First-principles data

PBEsol+DMFT at 600 K with a fixed double counting run on hexagonal Mn5Si3, double counting: fixed, kelvin: 600 finished: proportion of states on the magnetic ions at the poorer edge of the DMFT band gap, defined as 0 if the gap is absent or set by a broad band = 0.0 %
r2SCAN+rVV10 run on K2TiBr6 (potassium hexabromotitanate(IV)) in Fm-3m finished: magnetic moment = 0.0 μB/atom
r2SCAN+rVV10 run on Sr2PBr in R-3m finished: shear modulus μ = 22.3 GPa, elastic modulus = 55 GPa
r2SCAN+rVV10 run on CuIn2Te3I in Cm finished: volume = 34 A^3/atom
DFT-r2SCAN run on BeGa2S4 in I-42m finished: ΔHf = -0.9 eV per atom
DFT-HSE06 run on vacancy-ordered double perovskite Cs2SnCl6 in Fm-3m finished: calculated minimum direct band gap = 3.94 eV; vs experimental value: optical gap 4.66 eV (diffuse reflectance)
DFT-r2SCAN run on chalcopyrite AgAlSe2 in I-42d finished: ΔHf = -0.7 eV per atom